Computed values

formula & symmetry & method & average volume per atom [Å3/atom] & expt. \\
\hline
monoclinic Pt$_{3}$Ta & P2$_{1}$/m, no. 11 & r²SCAN0 & 15.3 & volume = 15.35 Å³/atom (diffraction) \\